Calculated properties

With PBEsol, we obtain for Hg2 S2 Se3 Zn3 (#160) a V/N of 23.5 Å³/atom. With PBEsol+SOC, we obtain for Ga1 Ge1 Ir2 Sr2 (#99) a DOS within ~0.2 eV of E_F of 0.517 states/eV per atom. With PBEsol, we obtain for HfReB2 (Amm2) a VRH Poisson's ratio of 0.252, a polycrystalline longitudinal sound velocity of 5.860 km/s, an isotropic aggregate V_S of 3.373 km/s and a Debye temperature from elastic constants of 502.3 K. With r2SCAN, we obtain for O6 Pt1 Sr1 W1 (#149) a static dielectric constant of 13.7. Calculations on Ga1 N1 O1 Zn1 (#26) with PBEsol yield a calculated VBM–CBM gap of 1.18 eV. With M08-SO, we obtain for NaLiCdTiO4 (I-4) (+1.5% biaxial strain in the (001) plane) a calculated VBM–CBM gap of 6.85 eV. Calculations on ordered Al₀.₅Ga₀.₅N (#160) with PBEsol yield a softest optical mode frequency at q = 0 (negative if unstable) of 112.9 cm^-1, a mean high-frequency relative permittivity of 5.225, an isotropically averaged refractive index n(λ → ∞) of 2.286 and a signed birefringence (n_ε − n_ω) of -0.008. In the lab, Al0.5Ga0.5N (alloy, P63mc) shows an electronic permittivity of 4.4 (film, in the basal plane, infrared ellipsometry). Calculations on ordered MgTe₀.₅Se₀.₅ (#123) with PET-MAD-S 1.6 (machine-learned potential) yield an enthalpy of mixing ΔH_mix from the Fm3̄m end members MgSe and MgTe of 59.04 meV/atom. With HISS+SOC, we obtain for Be2 Hg1 S2 Se1 (#160) (remark: without LO-TO splitting) an ω_max(Γ) of 618 cm^-1. Calculations on Ag1 S1 Se1 Y1 (#160) with r2SCAN yield an electron effective mass m* of 0.95 mₑ. With LDA, we obtain for Mg1 O1 Y3 (#221) (remark: doubtful) a DOS within ~0.2 eV of E_F of 0.665 states/eV per atom. With PBEsol, we obtain for Mg6 S1 Te5 (#6) a compression modulus of 38 GPa.